crystal	space group	case	functional	remark	result	experiment
fluorite-type SrCl2	Fm-3m	at 1 GPa	PBEsol	-	V/N 26.9 Å³/atom	SrCl2 (Fm-3m) at ambient pressure: volume = 28.30 Å³/atom (diffraction)
L21 GaHfNi$_2$	-	-	PBEsol	without LO-TO splitting	maximum zone-center phonon frequency (no LO-TO splitting) 197 1/cm	-
2H-silicon carbide	P6$_3$mc	-	PBE	-	directionally averaged hole effective mass (harmonic mean) 0.714 m₀	SiC (6H, P63mc): hole mass = 1 m_e
hexagonal GeMgSr	P$\bar{6}$m2	-	PET-OMat-S (machine-learned potential)	-	VRH shear modulus G 17.97 GPa; Young's modulus E in the Hill approximation 45.38 GPa; elastic constant C$_{11}$ 78.40 GPa; elastic constant C$_{12}$ 26.03 GPa; elastic constant C$_{13}$ 22.61 GPa; elastic constant C$_{33}$ 28.15 GPa	-
rock-salt SnTe	Fm-3m	at 6 GPa	PBEsol	doubtful	Grüneisen coefficient at a temperature of 300 K 1.460	-
geikielite (MgTiO3)	R-3	-	PBEsol	-	VRH shear modulus G 89.95 GPa; Young's modulus E in the Hill approximation 230.4 GPa; elastic constant C$_{11}$ 331.4 GPa; elastic constant C$_{12}$ 144.7 GPa; elastic constant C$_{13}$ 93.49 GPa	-
rhombohedral Ba$_2$N (dibarium nitride)	R$\bar{3}$m	biaxially strained by +2.4% in the (0001) plane, cell otherwise fixed	revPBE	-	calculated bandgap energy 0.00 eV	unstrained Ba2N (R-3m): band gap = 0 eV (metallic, no gap)
cubic CuLi$_3$	Pm$\bar{3}$m	-	PBEsol	-	polycrystalline longitudinal sound velocity 4.326 km s⁻¹; transverse sound velocity v$_t$ of the polycrystalline aggregate 2.280 km s⁻¹; elastic Debye temperature θ$_D$ 309.6 K	-